Computed values

Within DFT (r2SCAN), Ag6ZnGa [P-6m2] (remark: doubtful: two programs disagree under PBEsol) is found to have a real refractive index (193 nm) of 1.023.

SnC6Si [Amm2] (+2% uniaxial strain along [010], other dimensions held) was studied in r²SCAN+rVV10, where its real refractive index (193 nm) equals 1.111 and its k at 193 nm equals 0.934.

Within DFT (r2SCAN), Ag1 Al5 Cu1 Pt1 [P4mm] (remark: doubtful: two programs disagree under PBEsol) is found to have a real refractive index (193 nm) of 0.966.

Within DFT (PBEsol), Mg4RhPd2Ag [R-3m] (remark: doubtful: two programs disagree under PBEsol) is found to have a real refractive index (193 nm) of 1.086.

Al4 As1 Ga1 N4 [I-4m2] (+3% uniaxial strain along [001], other dimensions held) was studied in MVS, where its real refractive index (193 nm) equals 2.927 and its k at 193 nm equals 1.800.

simple hexagonal Si [P6/mmm] (started as Cmcm) was studied in DFT (PBEsol), where its real refractive index (193 nm) equals 0.403 and its k at 193 nm equals 2.791. As measured, Si (Fd-3m) has a refractive index of 3.5 (typical value).

As3 Ga5 In3 P5 [Pmm2] was studied in MVS (remark: doubtful), where its real refractive index (193 nm) equals 1.797.

Al1 F6 Ga2 [C2/m] was studied in DFT (PBEsol), where its real refractive index (193 nm) equals 1.684 and its k at 193 nm equals 1.251.

Br3 Cl4 Cs4 Ge2 I1 [Amm2] was studied in MGGAC, where its real refractive index (193 nm) equals 1.623.

Within DFT (PBEsol), Pb1 Sn1 Ti4 [P-6m2] (remark: doubtful: two programs disagree under PBEsol) is found to have a real refractive index (193 nm) of 1.488.

Ga2 Se3 [Pnma] (on the lattice of Sb2Se3) was studied in hybrid DFT (HSE06) (remark: doubtful), where its real refractive index (193 nm) equals 2.120 and its k at 193 nm equals 1.839. In experiments on unstrained Ga2 Se3 (F-43m), the refractive index is 2.7 (Wemple-DiDomenico fit to the index from reflectance below the gap).

Within DFT (r2SCAN), Co3 Mo2 Ru1 [R-3m] is found to have a real refractive index (193 nm) of 0.908 and a k at 193 nm of 2.611.

Within DFT (PBEsol), MgZnSiAl2 [I4mm] (+2% uniaxial strain along [110]) (remark: doubtful) is found to have a real refractive index (193 nm) of 0.295.

corundum-type V2O3 was studied in DFT (PBEsol) (remark: doubtful), where its real refractive index (193 nm) equals 2.356.

RuNiAu5Al [Pmm2] was studied in DFT (r2SCAN) (remark: doubtful: two programs disagree under PBEsol), where its real refractive index (193 nm) equals 1.497.

Within hybrid DFT (HSE06), Mg1 Pb3 Se2 Te2 [Cmm2] (remark: doubtful) is found to have a real refractive index (193 nm) of 1.327.

Br1 Cl3 Fr3 Rb1 [Amm2] was studied in DFT (PBEsol), where its real refractive index (193 nm) equals 2.054, its k at 193 nm equals 0.446 and its directionally averaged long-wavelength refractive index equals 1.618.

Cl1 F6 Na1 [R-3] was studied in DFT (PBEsol) (remark: doubtful: two programs disagree under PBEsol), where its real refractive index (193 nm) equals 2.589 and its k at 193 nm equals 1.280.

Within DFT (PBEsol), Ag1 Au1 Sn1 [F-43m] (remark: doubtful: two programs disagree under PBEsol) is found to have a real refractive index (193 nm) of 0.918.